DFT results

At the vdW-DF-cx level, a neutral O-site vacancy (site 2 of 4) in CdZnW₂O₈ (P2) (24-atom cell, μ_i = μ_i(pure element)) (remark: doubtful: it includes the strain energy of another functional's geometry) shows a formation energy of 5.08 eV.
At the PBE+D3(BJ) level, a nanosheet of rhombohedral Sb₂Se₃ (2 ML) shows an electron affinity of 4.88 eV. In experiments on Sb2Se3 (Pnma), the electron affinity is 4.15 eV.
At the r²SCAN level, a neutral Se vacancy in TiSe (P63/mmc) (36-atom cell) shows a density of states within about 0.4 eV of the Fermi level of 0.694 states/eV per atom.
According to LDA, the (001) surface of KO4I (I41/a) (13.0 Å film) (remark: doubtful: it includes the strain energy of another functional's geometry) has a surface energy of 0.26 J/m².
At the r²SCAN level, hcp Ag shows a lattice constant a of 2.904 Å, a lattice constant c of 4.755 Å, a density of 10.31 g/cm³, a mean distance to the nearest neighbour of 2.904 Å and a mean distance from Ag to its 12 nearest neighbours of 2.907 Å. As measured, Ag (P63/mmc) has a = 2.93, c = 4.79 Å (diffraction). As measured, Ag (Fm-3m) has a density of 10.5 g/cm³ (bulk).
According to GGA-PBEsol, the ordered Si₀.₅Ge₀.₅ (0001) surface (R3̄m) (film thickness: 12.8 Å, termination: H) has a surface energy relative to the bulk and H2 molecules of 0.276 J/m².
At the PET-MAD-S 1.6 (machine-learned potential) level, Ga₅AlP₃As₃ (Pm) shows a volume of 21.5 Å³ per atom.
At the GGA-PBEsol level, the HfNb₂CN₂ (001) surface (Immm) (4.7 Å thick film) shows a density of states within about 0.2 eV of the Fermi level of 0.504 states/eV per atom.
At the HSEsol level, ordered Zn₀.₅Cd₀.₅Te (P4̄m2) shows a theoretical widest gap near the Fermi level of 1.547 eV and a theoretical gap between filled and empty levels of 1.547 eV.
According to GGA-PBEsol, a neutral N-site vacancy (site 1 of 3) in Sc₆In₂GaN₉ (P3̄1m) (supercell size: 36 atoms) (remark: doubtful) has a net spin moment of the cell of 0.004 μB and a largest spin moment on one atom of 0.001 μB.
According to PET-OMat-S (machine-learned potential), the CuPt-ordered GaAs₀.₅Sb₀.₅ (112̄0) surface (R3m) (4.2 Å thick film) has a surface energy of 0.37 J/m².
According to PBE+D3, GaAlNP (P3m1) (under -1% of biaxial strain in the (0001) plane (on the ordered crystal's own axes)) has a theoretical gap between filled and empty levels of 0.000 eV.
According to PBE+D3, Cd on the Au site in AuBr (P4₂/ncm) (12.5% Cd doping, +1.2% biaxial strain in the (001) plane) has a theoretical widest gap near the Fermi level of 0.479 eV and a theoretical gap between filled and empty levels of 0.000 eV.
According to GGA-PBEsol, the Hf₂CO (101̄0) surface (R3̄m) (4.7 Å thick film) has a mean distance to the nearest neighbour of 2.116 Å, a distance between the film's outermost nuclei of 4.410 Å and a shortest distance between two atoms of 1.976 Å.
At the HSE06@PBE level, a nanosheet of γ-GaSe (4 ML) (remark: doubtful) shows an electron affinity of 3.79 eV. Measurements on GaSe (phase not stated) find an electron affinity of 3.35 eV.
At the r2SCAN+D3(BJ) level, a nanosheet of Sn₃Se₂S₄ (P1̄) (2 ML) shows an electron affinity of 5.18 eV.
At the PBE+D3(BJ) level, Bi on the Mo site (site 2 of 2) in NbWMo₂S₈ (P3m1) (on 1 of 6 sublattice sites) shows a lattice constant a of 3.251 Å, a lattice constant c of 23.91 Å, a mean distance from the doped site to its 6 nearest neighbours of 2.701 Å and a change in volume per atom of 3.652 %.
At the GGA-PBE level, O on the N site in TaMoN₂ (P6₃/mmc) (6.25% O doping) (remark: doubtful: the cells may differ in a second way, such as a distortion that only some of them made, so their differences needn't come from the stated change) shows a density of states within about 0.4 eV of the Fermi level of 0.268 states/eV per atom.
According to r²SCAN, TiNbRu₂ (Fm3̄m) has a volume of 15.1 Å³ per atom.
According to GGA-PBEsol, Ge₂BiSbTe₅ (Cm) has a shortest distance between two atoms of 2.747 Å.
According to GGA-PBEsol, the (110) surface of CoPd2Ni (Pmm2) (8.5 Å film) has a mean distance to the nearest neighbour of 2.467 Å, a distance between the film's outermost nuclei of 6.509 Å and a shortest distance between two atoms of 2.427 Å.
At the GGA-PBEsol level, a neutral In-site vacancy in ordered Sc₀.₅In₀.₅N (R3̄m) (biaxially strained by +2% in the (0001) plane ({111} in cubic notation), cell of 28 atoms) (remark: doubtful: the moment doesn't fit the electron count, so bands are partly filled on this k-mesh) shows a theoretical widest gap near the Fermi level of 1.901 eV and a theoretical gap between filled and empty levels of 0.000 eV.
At the GFN1-xTB (tight binding) level, W₃MoS₅TeSe₂ (Pm) (remark: doubtful: it relaxed to a cell whose proportions differ from the given one's by over 8%) shows a hole mass (harmonic mean over directions) of 1.312 m_e, a shear modulus (Hill average) of 43.25 GPa, a Young's modulus (Hill average) of 106.3 GPa, a highest zone-centre vibration of the computed cell of 432.2 cm⁻¹ and a Poisson's ratio (Hill average) of 0.229.
At the rSCAN level, a neutral As-site vacancy in Sb₂AsS₂ (C2/m) (supercell size: 30 atoms) shows a density of states within about 0.4 eV of the Fermi level of 0.135 states/eV per atom.